First-principles data

Formula & Symmetry & System & measured & Method & Result \\
\hline
Nb₂CN & Pmmn & - & - & r2SCAN & a-axis length 3.152 Å; b 4.426 Å; c-axis lattice parameter 6.337 Å; density ρ 7.959 g/cc; mean nearest-neighbour (NN) spacing 2.187 Å \\
SrAgAsO₄ & Cmcm & - & - & HSE06 & a-axis length 6.124 Å; b 9.712 Å; c-axis lattice parameter 7.226 Å; density ρ 5.168 g/cc; mean nearest-neighbour (NN) spacing 1.894 Å; mean nearest-neighbour (NN) distance of arsenic for a coordination number of 4 1.690 Å \\
TlSbF₆ & C2/m & - & - & PBEsol & a-axis length 8.229 Å; b 7.055 Å; c-axis lattice parameter 5.789 Å; density ρ 4.729 g/cc; mean nearest-neighbour (NN) spacing 2.020 Å; lattice angle β of the conventional cell 113.1 ° \\
Ag3PS4 & Pmn21 & -0.5% biaxial strain in the (100) plane & Ag3PS4 (Pmn21): a = 7.647, b = 6.858, c = 6.506 Å (diffraction, on the paper's own axes) & r2SCAN & a-axis length 7.677 Å; b 6.875 Å; c-axis lattice parameter 6.477 Å; density ρ 4.690 g/cc; mean nearest-neighbour (NN) spacing 2.232 Å; shortest S nearest-neighbour distance 2.046 Å \\